[PBEsol] alpha-quartz silica (P3221), -0.5% biaxial strain parallel to (0001): average volume per atom = 12.7 Å³/atom; vs lab value: unstrained SiO2 (P3221): volume = 12.56 Å³/atom (diffraction)
[PBEsol] SnGeO2, free-standing 2D crystal (remark: doubtful): EA = 3.26 eV